r2SCAN predicts that FeIr<sub>2</sub> (space group Immm) has a volume per atom of 13.6 A^3/atom. HSE06+D3 predicts that Li<sub>5</sub>SrMgBi<sub>3</sub> (space group R3m) has a volume per atom of 21.5 A^3/atom. r2SCAN predicts that Bi4WO8Te (space group P-42m) has a volume per atom of 17.4 A^3/atom. r2SCAN+rVV10 gives AuScS2 (space group R-3m) a volume per atom of 22.4 A^3/atom. HSE06 gives Cs<sub>4</sub>ZnSnSb<sub>2</sub>Te<sub>2</sub> (space group Pccm) a volume per atom of 45.9 A^3/atom. r2SCAN predicts that NaLaRh<sub>2</sub>O<sub>6</sub> (space group Pmn2<sub>1</sub>) has a volume per atom of 11.6 A^3/atom. r2SCAN+rVV10 predicts that PtSnSe<sub>3</sub> (space group Pnma) has a volume per atom of 23.4 A^3/atom. r2SCAN predicts that Ga<sub>2</sub>Al<sub>3</sub>SeI<sub>9</sub> (space group R-3) has a volume per atom of 41.7 A^3/atom. r2SCAN+rVV10 predicts that CuCdGe<sub>3</sub>As<sub>5</sub> (space group Cc) has a volume per atom of 23.0 A^3/atom. r2SCAN gives SrMnVO<sub>5</sub> (space group Pbam) a volume per atom of 12.2 A^3/atom. r2SCAN predicts that Ti<sub>8</sub>C<sub>2</sub>N (space group C2/m) has a volume per atom of 13.9 A^3/atom. r2SCAN+rVV10 gives Fe2RuS6 (space group P-3) a volume per atom of 13.7 A^3/atom. r2SCAN predicts that Li<sub>2</sub>LaScHg<sub>2</sub>Sb<sub>4</sub> (space group P-3m1) has a volume per atom of 26.7 A^3/atom. HSE06 predicts that InP<sub>10</sub>N<sub>17</sub> (space group Cm) has a volume per atom of 12.5 A^3/atom. PBEsol gives Y4CON2 (space group R-3m) a volume per atom of 14.7 A^3/atom. r2SCAN+rVV10 predicts that SbOSe (space group C2/m) has a volume per atom of 22.7 A^3/atom. HSEsol gives AuSi2P3 (space group P3m1) a volume per atom of 18.4 A^3/atom. r2SCAN predicts that palladium monogermanide (space group Cmcm) has a volume per atom of 16.1 A^3/atom. In experiments on PdGe (Pnma), the volume is 15.75 Å³/atom (diffraction). r2SCANh gives ordered Cd<sub>0.5</sub>Zn<sub>0.5</sub>SiP<sub>2</sub> (space group I-4) a volume per atom of 20.0 A^3/atom. r2SCAN gives lithium superoxide (space group P4/mbm) a volume per atom of 8.2 A^3/atom. In experiments on LiO2 (Fm-3m), the volume is 8.59 Å³/atom (diffraction). r2SCAN predicts that Ag<sub>2</sub>ZnSiO<sub>4</sub> (space group Pc) has a volume per atom of 13.0 A^3/atom. In experiments on it, the volume is 12.98 Å³/atom (diffraction). r2SCAN+rVV10 gives BaCa<sub>2</sub>P<sub>2</sub> (space group P-3m1) a volume per atom of 30.5 A^3/atom. r2SCAN predicts that K3Bi3Ti4V2O18 (space group Pm) has a volume per atom of 13.1 A^3/atom. r2SCAN+rVV10 gives Bi<sub>2</sub>OF<sub>4</sub> (space group P-1) a volume per atom of 14.4 A^3/atom.